Relaxed structures from a DFT study of interstitial Ag in HfZrO4 (Cmmm)

They can include metastable forms and reference structures, such as a clean host or a free molecule. Learned potentials proposed many of the starting structures, and made any amorphous part.

A periodic cell (AgHf24O96Zr24, charge +1), relaxed in r2SCAN:
145
Lattice="-13.71 0 0 -6.855 -6.8707 9.7154 -6.855 6.8707 9.7154" pbc="T T T"
Hf -13.679 0 0.006
Hf -6.866 0.005 0.008
Zr -10.29 0.012 1.63
Zr -3.476 0.006 1.629
O -15.806 -0.004 3.221
Hf -13.724 0.001 3.224
O -11.637 -0.005 3.248
O -8.938 -0.026 3.232
Hf -6.864 -0.013 3.245
O -4.782 -0.004 3.248
O -13.747 1.317 4.837
O -6.841 1.318 4.847
O -10.224 2.08 4.802
Zr -13.704 3.427 4.847
Zr -13.707 -3.398 4.852
Zr -6.861 -3.436 4.863
O -17.132 -2.108 4.864
O -10.277 -2.12 4.859
O -13.715 -1.313 4.859
O -6.86 -1.325 4.864
Zr -17.131 0.003 4.863
Zr -10.284 -0.034 4.851
O -3.434 2.117 4.857
Hf -10.168 3.266 6.44
O -15.072 3.427 6.449
O -8.157 3.36 6.448
O -15.052 -3.451 6.475
O -12.36 -3.45 6.472
Hf -17.14 -3.438 6.477
Hf -10.281 -3.439 6.462
O -8.202 -3.43 6.475
O -5.51 -3.439 6.479
O -15.79 -0.002 6.475
Hf -13.711 0.006 6.462
O -11.632 0.017 6.472
O -8.94 0.018 6.474
Hf -6.852 0.005 6.477
O -4.772 0.006 6.479
O -12.366 3.164 6.461
Hf -17.158 3.441 6.474
O -5.505 3.444 6.494
O -6.879 -5.551 8.097
O -13.734 -5.526 8.121
O -17.139 -4.757 8.099
O -10.211 -4.715 8.12
Zr -13.706 -3.411 8.098
Zr -6.857 -3.43 8.095
O -17.133 -2.112 8.093
O -10.289 -2.109 8.082
O -13.703 -1.324 8.082
O -6.859 -1.32 8.093
Zr -17.135 -0.003 8.095
Zr -10.286 -0.022 8.097
O -13.781 1.282 8.121
O -6.854 1.324 8.099
O -17.113 2.118 8.097
O -10.258 2.093 8.121
Zr -13.887 3.315 8.133
Zr -6.866 3.434 8.109
O -10.032 4.747 8.113
O -17.119 4.762 8.101
O -6.874 5.547 8.101
O -13.96 5.561 8.114
O -18.477 -6.865 9.708
O -15.801 -6.833 9.74
O -19.215 -3.437 9.709
Hf -17.134 -3.436 9.711
O -15.052 -3.425 9.717
O -12.358 -3.424 9.713
Hf -10.275 -3.39 9.738
O -8.194 -3.417 9.726
O -18.487 0.005 9.709
O -15.798 -0.016 9.726
Hf -13.717 -0.043 9.738
O -11.634 -0.009 9.713
O -8.94 -0.008 9.717
Hf -6.858 0.002 9.711
O -19.226 3.432 9.709
Hf -17.169 3.438 9.721
Hf -10.271 3.433 9.724
O -8.192 3.402 9.74
O -12.383 3.453 9.652
O -8.908 -6.816 9.773
O -15.085 3.384 9.774
O -13.704 -5.554 11.34
O -20.539 -5.546 11.337
O -17.14 -4.746 11.344
O -10.294 -4.748 11.328
Zr -20.549 -3.44 11.328
Zr -13.711 -3.446 11.332
O -17.14 -2.105 11.329
O -10.275 -2.098 11.35
O -20.562 -1.328 11.329
O -13.717 -1.335 11.35
Zr -17.152 0.007 11.328
Zr -10.28 0.013 11.332
O -20.562 1.314 11.344
O -13.698 1.315 11.328
O -17.163 2.113 11.337
O -10.287 2.121 11.34
Zr -20.558 3.426 11.346
Zr -13.661 3.432 11.345
O -17.147 4.765 11.326
O -10.302 4.764 11.325
O -20.555 5.544 11.326
O -13.691 5.545 11.325
Hf -17.126 -3.404 12.942
O -12.348 -3.441 12.937
Hf -20.576 -0.028 12.942
O -11.644 0.008 12.937
Hf -17.123 3.437 12.94
O -15.041 3.442 12.937
O -21.909 3.464 12.948
O -21.9 -3.433 12.952
O -19.21 -3.42 12.963
O -15.043 -3.419 12.96
Hf -10.268 -3.436 12.957
O -22.659 -0.013 12.96
O -18.492 -0.013 12.962
O -15.802 0.001 12.952
Hf -13.724 0.003 12.957
O -19.21 3.443 12.963
O -12.355 3.441 12.964
Hf -10.273 3.451 12.961
O -20.623 1.358 14.518
Zr -13.659 -3.441 14.553
O -17.153 -2.138 14.626
O -10.294 -2.106 14.575
O -20.55 -1.294 14.626
O -13.698 -1.327 14.574
Zr -17.143 0.011 14.562
Zr -10.333 0.008 14.552
O -13.704 1.321 14.573
O -17.1 2.121 14.552
O -10.296 2.12 14.563
O -15.776 0.011 16.164
Hf -13.69 -0.003 16.19
O -11.632 -0.006 16.209
O -22.691 0.078 16.164
Hf -20.679 0.172 16.154
O -18.481 0.273 16.176
Ag -18.851 -1.717 16.976
Zr -23.982 0.004 17.824
Zr -16.961 0.123 17.848
O -18.464 -0.015 19.367

A periodic cell (AgHf24O96Zr24, charge +3), relaxed in r2SCAN:
145
Lattice="-13.71 0 0 -6.855 -6.8707 9.7154 -6.855 6.8707 9.7154" pbc="T T T"
O -2.05 0.024 0.064
Zr -10.313 0.001 1.64
Zr -3.448 -0.04 1.638
O -15.81 -0.004 3.208
Hf -13.713 0.039 3.225
O -11.637 0.005 3.245
O -8.937 -0.009 3.228
O -4.777 -0.024 3.233
Hf -6.858 -0.028 3.27
Zr -13.713 -3.4 4.85
O -10.285 -2.113 4.832
O -13.718 -1.313 4.828
O -6.846 1.319 4.85
O -10.31 2.098 4.827
Zr -6.861 -3.443 4.871
O -17.144 -2.114 4.869
O -6.85 -1.327 4.867
Zr -10.28 -0.028 4.853
Zr -3.437 -0.004 4.872
O -13.675 1.347 4.884
O -3.452 2.101 4.86
Hf -10.296 -3.381 6.44
Hf -13.703 -0.055 6.445
Hf -10.207 3.316 6.406
O -15.089 3.408 6.409
O -5.519 -3.454 6.492
Hf -17.147 -3.445 6.487
O -15.056 -3.449 6.467
O -12.369 -3.436 6.474
O -8.214 -3.419 6.466
O -15.784 -0.018 6.458
O -11.628 -0.003 6.476
O -8.938 0.015 6.465
Hf -6.849 0.005 6.482
O -4.767 0.013 6.488
Hf -17.188 3.441 6.464
O -8.199 3.415 6.457
O -5.522 3.432 6.495
O -12.367 3.535 6.653
O -6.953 -5.563 8.09
O -13.721 -5.549 8.1
O -17.128 -4.767 8.096
O -10.228 -4.687 8.096
Zr -13.723 -3.422 8.094
Zr -6.88 -3.429 8.095
O -17.128 -2.118 8.095
O -10.294 -2.098 8.093
O -13.7 -1.34 8.094
O -6.867 -1.32 8.093
Zr -17.115 -0.009 8.095
Zr -10.271 -0.015 8.094
O -13.767 1.25 8.092
O -6.865 1.329 8.092
O -17.044 2.125 8.098
O -10.273 2.111 8.088
Zr -14.041 3.2 8.119
Zr -6.878 3.43 8.099
O -17.108 4.757 8.093
O -10.089 4.776 8.097
Ag -11.996 5.152 8.094
O -13.904 5.528 8.091
O -6.886 5.546 8.095
O -12.395 3.402 9.626
O -15.795 -6.853 9.731
O -19.227 -3.452 9.7
O -15.056 -3.453 9.723
Hf -17.146 -3.442 9.706
O -12.367 -3.433 9.712
Hf -10.292 -3.382 9.743
O -8.211 -3.42 9.73
Hf -13.699 -0.057 9.748
O -18.476 0.015 9.697
O -15.78 -0.019 9.723
O -11.625 -0.001 9.714
O -8.938 0.011 9.721
Hf -6.847 0.007 9.702
O -19.241 3.439 9.699
Hf -17.198 3.448 9.727
O -8.213 3.411 9.728
Hf -20.516 6.862 9.723
Hf -13.786 -6.754 9.781
Hf -10.243 3.292 9.786
O -15.105 3.42 9.801
O -20.543 -5.539 11.328
O -17.149 -4.757 11.338
O -10.32 -4.785 11.304
Zr -20.557 -3.434 11.316
Zr -13.715 -3.41 11.335
O -17.145 -2.111 11.321
O -20.56 -1.325 11.319
Zr -17.134 0.005 11.317
Zr -10.281 -0.037 11.338
O -20.562 1.325 11.333
O -13.694 1.325 11.32
O -17.165 2.109 11.327
O -10.325 4.726 11.297
O -17.166 4.759 11.337
O -20.549 5.558 11.341
O -13.676 5.567 11.298
O -13.684 -5.536 11.361
O -10.277 -2.125 11.36
O -13.709 -1.325 11.356
O -10.287 2.085 11.375
Zr -20.554 3.44 11.356
Zr -13.669 3.449 11.357
Hf -17.136 -3.41 12.918
O -12.358 -3.443 12.943
Hf -20.568 -0.017 12.911
O -18.489 -0.014 12.941
O -11.63 -0.002 12.948
Hf -17.131 3.408 12.938
O -15.046 3.435 12.939
O -21.916 3.454 12.947
Hf -10.282 -3.477 12.962
O -21.895 -3.434 12.98
O -19.218 -3.414 12.955
O -15.057 -3.428 12.96
O -22.643 -0.022 12.957
O -15.803 -0.002 12.965
Hf -13.718 0.026 12.966
O -19.219 3.435 12.956
O -12.36 3.447 12.963
Hf -10.281 3.449 12.992
Zr -13.681 -3.439 14.548
Zr -17.18 -0.016 14.547
Zr -10.295 -0.007 14.547
O -20.562 1.348 14.528
Zr -20.547 -3.398 14.55
O -17.173 -2.134 14.605
O -10.3 -2.125 14.562
O -20.524 -1.293 14.606
O -13.684 -1.326 14.566
O -13.684 1.324 14.577
O -17.156 2.108 14.584
O -10.287 2.108 14.571
O -15.744 0.013 16.102
Hf -20.605 0.141 16.117
O -22.636 0.021 16.175
Hf -13.65 -0.015 16.177
O -11.608 -0.006 16.206
O -18.453 0.031 16.277
Zr -23.97 0.002 17.804
Zr -16.806 0.233 17.784
O -18.481 -0.101 19.25
O -25.327 0.001 19.407

A periodic cell (AgHf24O96Zr24, charge -1), relaxed in r2SCAN with forces of up to 0.10 eV/Å left:
145
Lattice="-13.71 0 0 -6.855 -6.8707 9.7154 -6.855 6.8707 9.7154" pbc="T T T"
O -8.951 0.014 0.021
O -2.1 -0.005 0.029
Zr -3.54 -0.004 1.621
Zr -10.339 0.074 1.616
O -7.916 -2.242 3.232
O -15.846 0.005 3.226
Hf -13.775 -0.007 3.236
O -11.669 -0.02 3.241
O -4.833 -0.042 3.249
O -9.01 0.127 3.237
Hf -6.983 -0.319 3.261
Zr -3.505 -0.009 4.846
O -13.726 1.329 4.843
O -6.914 1.265 4.817
O -3.446 2.105 4.845
Zr -6.881 3.339 4.844
Zr -13.757 -3.433 4.87
O -3.441 -2.122 4.855
O -10.318 -2.038 4.925
O -13.746 -1.317 4.857
Zr -10.324 0.098 4.864
O -10.336 2.165 4.855
O -6.628 -1.324 5.064
O -8.246 -3.451 6.427
O -15.802 -0.003 6.447
O -5.543 -3.479 6.46
Hf -17.204 -3.449 6.46
O -15.095 -3.433 6.465
O -12.405 -3.404 6.479
Hf -10.325 -3.443 6.49
Hf -13.727 0.02 6.476
O -11.651 0.042 6.49
O -8.95 0.025 6.452
Hf -6.844 0.057 6.49
O -4.756 0.098 6.534
Hf -17.155 3.42 6.472
O -15.076 3.429 6.461
O -12.389 3.447 6.48
O -8.225 3.423 6.465
O -5.529 3.386 6.475
Hf -10.31 3.475 6.484
O -13.73 -5.513 8.029
Zr -6.885 -3.429 8.035
O -6.897 -5.552 8.095
O -17.152 -4.767 8.086
O -10.274 -4.748 8.086
Zr -13.757 -3.407 8.087
O -17.144 -2.112 8.076
O -10.296 -2.11 8.101
O -13.745 -1.321 8.068
O -6.907 -1.32 8.097
Zr -17.079 0.006 8.084
Zr -10.272 -0.002 8.083
O -13.76 1.324 8.098
O -17.112 2.116 8.108
O -10.278 2.118 8.084
Zr -13.742 3.447 8.106
Zr -6.88 3.449 8.091
O -17.149 4.753 8.083
O -10.268 4.773 8.103
O -6.881 5.545 8.114
O -13.737 5.569 8.091
O -6.878 1.345 8.151
O -11.619 -6.75 9.643
Hf -6.885 -6.863 9.714
O -18.505 -6.843 9.697
Hf -13.717 -6.761 9.691
O -12.394 -3.468 9.702
O -19.251 -3.441 9.676
Hf -17.174 -3.438 9.686
O -15.091 -3.448 9.718
Hf -10.305 -3.439 9.718
O -8.227 -3.442 9.709
O -18.509 -0.055 9.658
O -11.621 -0.053 9.672
Hf -13.71 -0.015 9.734
O -8.952 0.002 9.726
Hf -6.883 -0.015 9.709
Hf -17.146 3.437 9.714
O -12.35 3.427 9.651
Hf -10.291 3.422 9.708
O -8.21 3.437 9.728
O -19.235 3.474 9.69
O -15.062 3.467 9.739
O -15.809 0.023 9.776
O -13.428 5.621 11.142
O -20.573 -5.546 11.339
O -10.315 -4.759 11.341
O -17.193 -4.724 11.332
Zr -13.732 -3.512 11.341
Zr -20.583 -3.438 11.308
O -17.214 -2.116 11.3
O -10.298 -2.118 11.328
O -13.7 -1.366 11.33
O -20.566 -1.326 11.336
Zr -17.278 -0.038 11.301
Zr -10.323 -0.006 11.315
O -20.553 1.324 11.332
O -13.493 1.263 11.272
O -17.349 2.1 11.28
O -10.294 2.102 11.328
Zr -20.553 3.436 11.316
Zr -13.635 3.582 11.333
O -17.181 4.807 11.295
O -10.322 4.753 11.322
O -20.582 5.55 11.333
O -13.772 -5.578 11.37
Ag -15.366 1.972 12.462
O -21.929 -3.437 12.939
O -19.241 -3.423 12.944
O -15.82 -0.178 12.944
O -22.663 -0.003 12.937
Hf -20.604 0.006 12.95
O -21.915 3.432 12.933
Hf -10.283 3.427 12.949
Hf -17.164 -3.373 12.953
O -15.093 -3.422 12.952
O -12.381 -3.444 12.956
Hf -10.299 -3.437 12.953
Hf -13.634 -0.1 12.981
O -11.605 -0.076 12.971
O -18.516 -0.01 12.967
O -12.339 3.403 12.963
O -19.237 3.501 12.966
Hf -17.229 3.702 12.994
Zr -13.813 3.449 14.474
Zr -20.581 -3.433 14.561
O -23.993 -2.123 14.579
O -17.184 -2.085 14.585
O -13.694 -1.375 14.591
O -20.587 -1.322 14.561
Zr -23.978 -0.012 14.59
Zr -17.173 0.043 14.581
O -20.579 1.327 14.561
O -13.583 1.264 14.621
O -10.275 2.098 14.561
O -17.262 2.162 14.576
O -22.644 -0.004 16.194
Hf -20.559 -0.014 16.188
O -18.483 -0.01 16.203
O -15.789 0.03 16.153
Hf -13.697 -0.006 16.181
O -11.611 -0.038 16.211
Zr -23.986 -0.014 17.816
Zr -17.091 0.012 17.814

A periodic cell (AgHf24O96Zr24, charge -3), relaxed in r2SCAN with forces of up to 0.14 eV/Å left:
145
Lattice="-13.71 0 0 -6.855 -6.8707 9.7154 -6.855 6.8707 9.7154" pbc="T T T"
Hf -13.698 -0.016 0.034
Zr -10.193 -0.006 1.619
Zr -3.464 0.006 1.652
O -11.638 0.218 3.026
O -15.795 0.132 3.134
Hf -6.903 -0.024 3.245
O -4.838 -0.031 3.184
O -8.996 -0.065 3.297
Hf -13.737 -0.035 3.295
O -3.685 -2.175 4.729
O -3.654 2.142 4.677
Zr -13.495 -3.32 4.834
O -12.718 -1.128 4.789
Zr -10.638 -0.129 4.814
O -6.871 1.314 4.833
O -13.669 1.405 4.814
O -10.331 2.066 4.85
O -10.221 -2.175 4.851
O -6.855 -1.353 4.852
Zr -17.12 0.058 4.88
Zr -6.752 3.42 4.862
Ag -15.366 -1.57 5.806
O -8.992 -0.043 6.402
O -15.036 -3.646 6.506
Hf -10.215 -3.475 6.473
O -8.165 -3.486 6.464
O -5.525 -3.49 6.495
Hf -17.185 -3.445 6.515
O -12.311 -3.437 6.519
Hf -6.907 -0.007 6.455
O -4.852 0.044 6.479
Hf -13.646 0.246 6.486
O -15.998 1.107 6.485
Hf -17.004 3.069 6.49
O -12.328 3.426 6.483
Hf -10.228 3.359 6.462
O -8.153 3.429 6.456
O -5.456 3.366 6.484
O -14.992 3.547 6.463
O -11.616 0.21 6.632
Zr -17.059 -0.042 7.946
O -17.083 4.689 8.04
O -6.855 -5.57 8.111
O -13.663 -5.515 8.119
O -17.166 -4.811 8.103
O -10.255 -4.777 8.097
Zr -6.852 -3.455 8.113
Zr -13.687 -3.39 8.098
O -10.259 -2.123 8.069
O -13.644 -1.269 8.079
O -6.888 -1.348 8.079
Zr -10.166 -0.002 8.083
O -6.903 1.304 8.101
O -10.196 2.121 8.121
Zr -6.789 3.418 8.083
Zr -13.681 3.526 8.095
O -10.272 4.747 8.06
O -6.845 5.532 8.087
O -13.671 5.602 8.066
O -17.317 -2.176 8.196
O -13.703 1.401 8.166
O -17.341 2.092 8.279
Hf -13.69 -6.855 9.705
Hf -17.155 -3.473 9.711
O -15.063 -3.396 9.674
O -12.373 -3.435 9.728
Hf -10.298 -3.445 9.71
O -8.21 -3.437 9.71
O -18.474 -0.068 9.702
Hf -20.504 -0.038 9.707
O -15.757 -0.047 9.661
Hf -13.676 -0.001 9.706
O -11.597 0.002 9.707
O -8.898 -0.013 9.741
O -19.229 3.511 9.747
Hf -17.147 3.477 9.702
O -15.043 3.459 9.69
O -12.341 3.479 9.715
Hf -10.257 3.468 9.711
O -8.184 3.452 9.691
O -18.468 6.807 9.705
O -8.928 6.838 9.7
O -19.246 -3.505 9.751
Zr -17.113 -0.035 11.248
O -20.583 -5.559 11.337
O -13.769 -5.546 11.334
O -17.036 -4.771 11.335
O -10.301 -4.734 11.31
Zr -20.594 -3.466 11.344
Zr -13.768 -3.43 11.334
O -17.111 -2.141 11.345
O -10.266 -2.091 11.283
O -20.56 -1.332 11.343
O -13.723 -1.321 11.326
Zr -10.274 0.009 11.314
O -20.545 1.323 11.301
O -13.705 1.316 11.332
O -17.083 2.087 11.315
O -10.258 2.103 11.287
Zr -20.603 3.435 11.326
Zr -13.709 3.427 11.315
O -10.244 4.748 11.34
O -13.744 5.542 11.315
O -17.102 4.749 11.378
O -20.584 5.542 11.372
O -19.205 -3.408 12.927
O -12.383 -3.35 12.887
Hf -10.286 -3.363 12.941
Hf -20.539 0.044 12.935
O -18.459 -0.014 12.911
O -15.774 -0.022 12.945
O -11.616 -0.032 12.944
O -12.366 3.349 12.897
O -19.162 3.412 12.868
Hf -17.082 3.374 12.926
Hf -17.117 -3.491 12.96
O -21.906 -3.414 12.981
O -15.043 -3.444 12.987
O -22.624 0.004 12.95
Hf -13.703 -0.01 12.953
O -21.866 3.439 12.985
O -15.021 3.406 12.955
Hf -10.26 3.376 12.971
Zr -17.139 -0.046 14.541
O -20.481 1.377 14.535
Zr -20.509 -3.341 14.563
O -23.953 -2.153 14.602
O -17.128 -2.148 14.575
O -20.519 -1.259 14.57
O -13.688 -1.337 14.577
Zr -23.969 -0.073 14.576
O -13.697 1.307 14.569
O -17.136 2.074 14.567
O -10.294 2.069 14.579
Zr -13.644 3.422 14.552
O -22.617 0.012 16.182
O -18.466 0.01 16.18
O -15.777 -0.012 16.168
Hf -13.702 -0.011 16.201
O -11.626 -0.024 16.179
Hf -20.545 0.12 16.173
Zr -23.998 -0.089 17.79
Zr -17.11 -0.026 17.806
O -22.619 -0.018 19.369
O -18.482 -0.003 19.399

A periodic cell (AgHf24O96Zr24, charge -2, atomic moments summing to 0.8 μB), relaxed in r2SCAN:
145
Lattice="-13.71 0 0 -6.855 -6.8707 9.7154 -6.855 6.8707 9.7154" pbc="T T T"
O -2.001 0.022 0.108
Zr -10.279 0.022 1.635
Zr -3.469 0.011 1.612
O -15.801 -0.006 3.237
Hf -13.729 -0.015 3.229
O -11.636 0.001 3.242
O -8.933 -0.023 3.243
Hf -6.853 -0.044 3.241
O -4.776 -0.02 3.24
Zr -13.738 -3.426 4.845
Zr -6.845 -3.421 4.847
O -13.781 1.29 4.82
O -6.773 1.299 4.805
O -10.289 2.106 4.821
O -10.29 -2.098 4.863
O -3.436 -2.096 4.862
O -13.708 -1.326 4.859
O -6.859 -1.317 4.88
Zr -10.295 0.027 4.86
Zr -3.427 0.011 4.855
O -3.471 2.129 4.854
Zr -13.724 3.423 4.882
Zr -6.757 3.423 4.859
O -12.388 3.161 6.334
O -8.182 3.178 6.268
Hf -17.147 -3.424 6.465
O -15.065 -3.427 6.479
O -12.373 -3.437 6.473
Hf -10.293 -3.434 6.465
O -8.204 -3.42 6.469
O -5.511 -3.44 6.49
O -15.798 -0.004 6.473
Hf -13.71 0.015 6.459
O -11.639 -0.006 6.477
O -8.94 0.005 6.465
O -4.777 0.019 6.485
Hf -6.858 0.072 6.48
O -15.107 3.432 6.453
Hf -10.242 3.434 6.518
Hf -17.202 3.452 6.486
O -5.555 3.481 6.53
Ag -11.748 5.095 8.034
O -13.737 -5.506 8.096
O -6.892 -5.528 8.096
O -17.121 -4.744 8.094
O -10.232 -4.728 8.095
Zr -13.71 -3.4 8.095
Zr -6.882 -3.39 8.094
O -17.145 -2.103 8.093
O -10.293 -2.113 8.092
O -13.718 -1.316 8.093
O -6.851 -1.287 8.093
Zr -17.135 0.01 8.095
Zr -10.276 -0.01 8.094
O -13.756 1.283 8.097
O -6.911 1.361 8.096
O -17.145 2.122 8.095
O -10.284 2.063 8.095
Zr -13.768 3.355 8.098
Zr -7.202 3.539 8.099
O -9.141 4.486 8.098
O -17.125 4.787 8.095
O -13.936 5.611 8.098
O -6.762 5.607 8.094
Hf -20.475 -6.845 9.725
O -18.432 -6.825 9.699
Hf -13.691 -6.795 9.727
O -11.611 -6.698 9.733
O -19.221 -3.439 9.699
Hf -17.147 -3.424 9.72
O -15.065 -3.424 9.709
O -12.373 -3.434 9.716
Hf -10.294 -3.428 9.725
O -8.204 -3.418 9.72
O -18.487 0.016 9.705
O -15.799 -0.005 9.718
Hf -13.711 0.008 9.731
O -11.639 -0.008 9.711
O -8.94 0.001 9.723
Hf -6.857 0.067 9.707
O -15.109 3.43 9.739
O -19.269 3.48 9.66
Hf -17.205 3.452 9.704
Hf -10.259 3.455 9.657
O -15.78 -6.801 9.757
O -12.389 3.176 9.85
O -8.191 3.182 9.925
O -20.517 -5.538 11.348
O -10.266 -4.736 11.345
Zr -20.555 -3.423 11.342
Zr -13.74 -3.43 11.344
O -17.145 -2.097 11.325
O -10.29 -2.095 11.326
O -20.569 -1.317 11.31
O -13.711 -1.327 11.331
Zr -17.139 0.011 11.336
Zr -10.294 0.034 11.328
O -17.183 2.128 11.334
Zr -20.476 3.42 11.332
Zr -13.726 3.423 11.308
O -17.169 4.777 11.327
O -10.31 4.772 11.294
O -20.523 5.548 11.312
O -13.674 5.556 11.286
O -13.742 -5.538 11.368
O -17.139 -4.738 11.352
O -20.486 1.298 11.383
O -13.776 1.29 11.367
O -10.293 2.11 11.36
O -21.921 -3.424 12.92
O -19.221 -3.397 12.947
O -12.344 -3.435 12.896
Hf -10.267 -3.411 12.944
O -22.645 -0.021 12.946
Hf -20.565 -0.045 12.947
O -11.638 0.001 12.945
O -21.908 3.481 12.945
Hf -10.281 3.457 12.914
Hf -17.134 -3.414 12.983
O -15.05 -3.392 12.959
O -18.487 -0.021 12.951
O -15.803 -0.004 12.953
Hf -13.731 -0.014 12.96
O -19.2 3.435 13.008
O -15.066 3.446 12.984
Hf -17.123 3.456 12.96
O -12.367 3.473 12.957
O -20.605 1.335 14.533
O -10.286 2.135 14.549
O -17.157 -2.103 14.606
O -10.315 -2.092 14.578
O -20.53 -1.313 14.621
O -13.67 -1.323 14.593
Zr -17.179 0.006 14.58
Zr -10.286 0.023 14.552
O -13.665 1.332 14.557
O -17.119 2.131 14.558
O -15.716 0.024 16.089
O -22.64 0.07 16.147
Hf -13.623 0.029 16.181
O -11.58 0.048 16.206
Hf -20.557 0.087 16.174
O -18.478 0.185 16.163
Zr -23.897 0.017 17.811
Zr -16.784 0.082 17.816

A periodic cell (AgHf24O96Zr24, atomic moments summing to 0.8 μB), relaxed in r2SCAN with forces of up to 0.13 eV/Å left:
145
Lattice="-13.71 0 0 -6.855 -6.8707 9.7154 -6.855 6.8707 9.7154" pbc="T T T"
Hf -13.699 0.001 0.006
Zr -10.314 0.016 1.633
Zr -3.487 -0.001 1.621
O -15.812 -0.011 3.224
Hf -13.736 -0.012 3.226
O -8.947 -0.027 3.232
Hf -6.871 -0.01 3.246
O -11.649 -0.002 3.259
O -4.792 -0.004 3.255
O -13.778 1.307 4.825
O -10.223 2.086 4.804
Zr -13.728 3.422 4.849
Zr -13.717 -3.406 4.853
Zr -6.865 -3.433 4.855
O -17.132 -2.108 4.868
O -10.281 -2.118 4.868
O -13.72 -1.315 4.867
O -6.87 -1.324 4.868
Zr -10.284 -0.026 4.852
Zr -3.426 0.003 4.855
O -6.849 1.32 4.853
O -3.439 2.115 4.859
O -12.37 3.133 6.396
Hf -10.188 3.284 6.449
O -8.164 3.363 6.447
Hf -10.29 -3.457 6.466
Hf -17.145 -3.436 6.479
O -15.058 -3.443 6.481
O -12.366 -3.448 6.473
O -8.206 -3.433 6.479
O -5.515 -3.437 6.479
O -15.795 0 6.48
Hf -13.711 0.025 6.465
O -11.635 0.014 6.471
O -8.944 0.014 6.482
Hf -6.856 0.006 6.48
O -4.778 0.004 6.479
Hf -17.156 3.441 6.478
O -15.081 3.436 6.452
O -5.512 3.446 6.496
O -13.735 -5.517 8.119
O -6.876 -5.55 8.096
O -17.143 -4.755 8.1
O -10.24 -4.728 8.12
Zr -13.709 -3.407 8.101
Zr -6.863 -3.432 8.096
O -17.14 -2.111 8.095
O -10.295 -2.116 8.084
O -13.708 -1.316 8.084
O -6.863 -1.322 8.095
Zr -17.142 0 8.095
Zr -10.293 -0.024 8.1
O -13.759 1.294 8.122
O -6.857 1.325 8.1
O -17.128 2.116 8.098
O -10.276 2.085 8.119
Zr -13.845 3.354 8.125
Zr -6.882 3.443 8.115
O -17.126 4.766 8.102
O -6.878 5.547 8.101
O -13.999 5.59 8.139
O -9.976 4.719 8.155
O -18.488 -6.864 9.706
Hf -13.734 -6.851 9.729
O -19.219 -3.438 9.708
Hf -17.14 -3.433 9.716
O -15.061 -3.423 9.715
O -12.364 -3.421 9.717
Hf -10.283 -3.411 9.731
O -8.202 -3.424 9.722
O -18.493 0.004 9.709
O -15.8 -0.009 9.722
Hf -13.72 -0.024 9.732
O -11.638 -0.012 9.718
O -8.941 -0.008 9.715
Hf -6.862 0.002 9.714
O -19.223 3.433 9.707
Hf -17.157 3.437 9.72
O -12.357 3.442 9.694
Hf -10.263 3.418 9.731
O -15.818 -6.807 9.757
O -8.92 -6.821 9.779
O -15.082 3.397 9.772
O -8.178 3.365 9.762
O -20.544 -5.549 11.339
O -10.306 -4.752 11.333
O -17.153 -4.743 11.348
Zr -20.555 -3.442 11.328
Zr -13.72 -3.439 11.333
O -17.142 -2.103 11.329
O -10.283 -2.106 11.346
O -20.571 -1.33 11.328
O -13.72 -1.327 11.347
Zr -17.156 0.01 11.327
Zr -10.282 0.005 11.332
O -20.556 1.309 11.348
O -13.7 1.319 11.333
O -17.166 2.117 11.339
Zr -20.543 3.421 11.35
Zr -13.668 3.439 11.336
O -17.154 4.769 11.323
O -10.299 4.756 11.329
O -20.558 5.538 11.323
O -13.702 5.554 11.329
O -13.725 -5.541 11.357
O -10.273 2.106 11.36
O -21.916 -3.444 12.934
O -12.358 -3.437 12.938
Hf -20.579 -0.034 12.949
O -15.798 0.011 12.937
O -11.645 0.005 12.938
O -15.047 3.45 12.942
O -21.909 3.466 12.949
Hf -17.122 3.45 12.943
O -19.219 -3.414 12.959
Hf -17.134 -3.4 12.951
O -15.049 -3.412 12.959
Hf -10.278 -3.439 12.955
O -22.662 -0.023 12.961
O -18.493 -0.017 12.959
Hf -13.725 0.006 12.956
O -19.207 3.441 12.975
O -12.356 3.442 12.97
Hf -10.276 3.449 12.961
O -20.637 1.352 14.517
O -17.082 2.129 14.542
Zr -13.671 -3.439 14.56
O -17.145 -2.129 14.611
O -10.3 -2.108 14.575
O -20.563 -1.304 14.614
O -13.702 -1.326 14.574
Zr -17.133 0.017 14.565
Zr -10.331 0.006 14.559
O -13.71 1.323 14.575
O -10.296 2.118 14.568
O -18.493 0.303 16.117
O -15.778 0 16.165
Hf -13.701 -0.002 16.191
O -11.636 -0.006 16.21
O -22.693 0.072 16.163
Hf -20.668 0.158 16.164
Ag -18.846 -1.718 16.944
Zr -23.98 0.004 17.827
Zr -17 0.082 17.844
O -18.495 -0.006 19.401
